Simulation summary

[DFT (PBEsol)] Co4SiGe (0 1 0) surface (P21/m), film 5.6 angstroms in thickness: electronic DOS in a window of about ±0.2 eV centered on the Fermi energy = 1.197 states/eV per atom, spin polarisation of the electronic states near the Fermi level = -55.59 %, maximum local spin moment = 1.679 μB
[PBE0] Zn6SeS2Te3 (P31m): calculated band gap = 2.07 eV
[DFT (PBE)] GeSc2SeTe3 (0 1 0) surface (Imm2), film 5.9 angstroms in thickness: calculated lowest direct bandgap = 1.028 eV
[DFT (PBEsol)] Sn3SiO8 (C2): E_f = -1.88 eV atom⁻¹
[DFT (r2SCAN)] calcite (calcium carbonate): lattice parameter a = 5.021 Å, lattice constant c = 16.96 Å [experiment: a = 4.99, c = 17.04 Å (calcite)]
[DFT (PBE)] MnZnSe2 (11-20) surface (P3m1), film 8.1 angstroms in thickness: E_vac − E_CBM = 4.46 eV
[hybrid DFT (HSE06)] AlInGa2S6 (R3): calculated widest band gap in the vicinity of the Fermi level = 1.999 eV, calculated energy gap between occupied and unoccupied states = 1.999 eV
[PBE+D3(BJ)] Hg2PBr (R3m), 2D slab, number of layers: 3: electronic DOS in a window of about ±0.2 eV centered on the Fermi energy = 0.123 states/eV per atom
[DFT (PBE)] AuCu3-type YSn3 (remark: doubtful: it includes the strain energy of another functional's geometry): E_f = -0.42 eV atom⁻¹ [experiment: formation enthalpy -209.2 kJ/mol (calorimetry)]
[r2SCAN+D3(BJ)] HfZr2Se6 (R-3), sheet, 4 layers: VBM depth below vacuum = 5.92 eV
[DFT (PBE)] LuNbO4 (P2/c), (001) surface, 10.5 Å film: VBM depth below vacuum = 7.34 eV
[DFT (PBEsol)] Si2CGe (P3m1): electronic DOS in a window of about ±0.2 eV centered on the Fermi energy = 0.260 states/eV per atom, mean carrier speed at the Fermi energy = 5.762 10⁵ m/s
[HSE06@PBE] lead monoselenide (PbSe) (Cmcm), 2D slab, number of layers: 3: E_vac − E_CBM = 3.34 eV [experiment: PbSe (Fm-3m): electron affinity 4.2 eV]
[PBE+D3(BJ)] NbWSe3Te (P3m1), Ta_{Nb}, 1-in-4 replacement: lattice parameter a = 3.392 Å, lattice constant c = 13.02 Å, ⟨d⟩ from the doped site to its 6 NNs = 2.665 Å, relative change in volume per atom = 0.124 %
[DFT (PBEsol)] vysotskite (PdS) (P42/m), neutral Pd vacancy (site 1 of 3), 32-atom cell, Pd-rich (remark: doubtful: it includes the strain energy of another functional's geometry): formation enthalpy = 2.48 eV
[PET-OMat-S (machine-learned potential)] Pt3Te2Se2S2 (P1): bulk modulus B = 41 GPa
[DFT-LDA] Cd2Al4S7O (R3m): hole effective mass (harmonic mean over directions) = 0.774 m₀
[DFT (PBE)] zincblende cadmium(II) selenide (1 1 0) surface, film 8.8 angstroms in thickness: E_vac − E_CBM = 4.39 eV [experiment: CdSe (P63mc): electron affinity 4.95 eV (approximate value)]
[r2SCAN+D3(BJ)] rhombohedral dibismuth triselenide (R-3m), 2D slab, number of layers: 3: VBM depth below vacuum = 5.78 eV
[DFT (r2SCAN)] TiTaSi4 (F222), Mo_{Ti}, 1-in-6 replacement: substitutional energy = 0.76 eV
[DFT (PBEsol)] Ga2NAs (R3m), (11-20) surface, 7.2 Å film: surface energy σ = 0.28 J m⁻²
[DFT (r2SCAN)] wurtzite CdS (P63mc): lattice parameter a = 4.168 Å, lattice constant c = 6.774 Å [experiment: a = 4.137 Å (wurtzite, 300 K)]
[DFT (PBEsol)] Li4AgInSn2 (R-3m): lattice parameter a = 4.640 Å, lattice constant c = 22.81 Å
[DFT (PBEsol)] TiN (P-6m2): calculated band gap = 0.00 eV [experiment: TiN (phase not stated): band gap 0 eV (metallic, no gap)]